## Mn3CrMo2 (R-3m)
MS-PBEl results
mean atomic volume: 12.3 Å³/atom

## Rb2H2SSe (Pm)
DFT (PBEsol) results
hole conductivity effective mass (directional harmonic mean): 0.934 m0

## Ti3C2Ge MAX phase, (0001) in-plane biaxial strain of -1.6%
DFT (PBEsol) results
phonon-induced electrical resistivity parallel to the basal plane at 300 K: 13.68 μΩ cm
300 K lattice-scattering resistivity along c: 19.28 μΩ cm
electron-phonon coupling constant λ: 0.245
electron mean free path at 300 K: 11.36 nm
experiment: unstrained Ti3C2Ge (312 MAX phase, P63/mmc): resistivity 28 μΩ cm (300 K)

## Nb3Te2 (I4/mmm), +2% biaxial strain in the (001) plane
rVV10 results
remark: without LO-TO splitting
highest-frequency Γ mode without LO–TO splitting: 252 cm-1

## ordered Cs0.2Rb0.8I0.4Cl0.6 (Immm)
DFT (PBEsol) results
bulk modulus K: 13 GPa

## Pd2K4S3O3 (Cm)
optPBE-vdW results
mean atomic volume: 19.8 Å³/atom

## ZnLa3Mg2 (Cmmm)
DFT (PBEsol) results
ΔH_f: -0.15 eV/atom

## AgNCO (Cmcm), (010) in-plane biaxial strain of +1.6%
r²SCAN+D3(BJ) results
cell parameter a: 3.751 Å
length of lattice vector b: 10.80 Å
unit cell dimension c: 5.918 Å
ρ: 4.151 g/cm^3
mean nearest-neighbour distance: 1.434 Å
shortest N nearest-neighbour distance: 1.176 Å
experiment: AgNCO (Cmcm): a = 3.88, b = 10.752, c = 5.804 Å (crystal structure redetermination, on the paper's own axes); unstrained AgNCO (orthorhombic, Cmcm): density 4.107 g/cm³ (single crystal, X-ray density, X-ray diffraction)

## GaAl2As3 (P3m1), -2% biaxial strain in the (10-10) plane
GFN1-xTB (tight binding) results
strain-induced change in total energy: 6.414 meV/atom
average in-plane stress (σ_xx + σ_yy)/2 (tensile > 0): -2.322 GPa

## ordered PbS0.25Se0.5Te0.25 (R3m), (11-20) in-plane biaxial strain of -1.5%
DFT (PBEsol) results
mean atomic volume: 28.3 Å³/atom

## ordered BaAg3Al0.5Ga1.5 (P-6m2)
DFT (r2SCAN) results
theoretical electronic band gap: 0.00 eV

## ordered Sc0.25Ga0.25Al0.5N (Cmmm), (100) in-plane biaxial strain of +1%
hybrid DFT (HSE06) results
theoretical electronic band gap: 3.49 eV

## ordered CdS0.75Se0.125Te0.125 (R3m), -1% strain applied along the [0001] axis
hybrid DFT (HSE06) results
theoretical lowest direct band-gap energy E_dir: 0.598 eV
strain-induced change in total energy: 0.576 meV/atom
uniaxial stress (+ tensile, − compressive): -0.678 GPa

## potassium azide (R-3m)
GW (G0W0 from HSE06) results
theoretical electronic band gap: 7.35 eV

## CuGdOSe (P4/nmm), +2.25% [100] uniaxial strain, lateral dimensions fixed
hybrid DFT (HSE06) results
maximum atom-resolved spin moment: 6.933 Bohr magnetons
strain-induced change in total energy: 4.607 meV/atom
uniaxial stress (+ tensile, − compressive): 3.805 GPa

## L12-ordered CoNi3
LAK results
magnetic moment per atom: 1.10 μB/atom
experiment: CoNi3 (Fm-3m): saturation moment per atom 0.9 μB (extrapolated to 0 K and infinite field, magnetic induction)

## LuHBr2 (P63/mmc)
vdW-DF-C09 results
hole conductivity effective mass (directional harmonic mean): 0.858 m0

## SnTiBa2O6 (Amm2)
hybrid DFT (HSE06) results
cell parameter a: 8.044 Å
length of lattice vector b: 5.786 Å
unit cell dimension c: 5.816 Å
ρ: 6.591 g/cm^3
mean nearest-neighbour distance: 2.118 Å

## Zr4TiNb3Ge4 (I-42m)
DFT (PBEsol) results
mean atomic volume: 18.0 Å³/atom

## NiAs-type niobium(II) sulfide (P63/mmc)
PET-MAD-S 1.6 (machine-learned potential) results
ΔH_f: -1.10 eV/atom

## V5Ge (Cmmm), external pressure of 15 GPa
hybrid DFT (HSE06) results
remark: without LO-TO splitting
highest-frequency Γ mode without LO–TO splitting: 381 cm-1

## HfTiSn2C4 (P3m1)
DFT (r2SCAN) results
ΔH_f: 0.18 eV/atom

## Ga6AlN7 (I-4m2)
DFT (PBEsol) results
bulk modulus K: 190 GPa

## RbAgH2I4 (I222)
mTASK results
m_e*: 0.77 m0